Simulation summary

At the HSE12s level, Sr2RuInO6 in #225 (cell parameters taken from Sr2RuAlO6) shows a maximum site-projected spin moment of 1.808 μB. According to DFT (LDA), Mn2CoSn in F-43m has a net magnetic moment μ of 0.75 μB/atom. As measured, Mn2CoSn (F-43m) has a saturation moment per atom of 0.745 μB (polycrystal, 5 K, SQUID). At the DFT-PBEsol level, BeCd4Te5 in #82 shows a ΔEf of -0.37 eV atom⁻¹. At the DFT-PBEsol level, Be2CdS2Se in #36 (remark: without LO-TO splitting) shows a highest Γ-point phonon frequency of 568 cm^-1. At the DFT-PBEsol level, Rb2Li2ZrTe4 in C222 shows a bulk elastic modulus of 14 GPa. According to DFT-r2SCAN, Mg5ZnS2Te4 in P3m1 (+1.2% biaxial strain in the (0001) plane) (remark: without LO-TO splitting) has a highest Γ-point phonon frequency of 371 cm^-1. According to DFT-r2SCAN, LaYInZn in #216 (remark: without LO-TO splitting) has a highest Γ-point phonon frequency of 133 cm^-1. At the DFT-r2SCAN level, Na2LaYTe4 in #10 shows a highest Γ-point phonon frequency of the simulation cell of 177.4 cm^-1.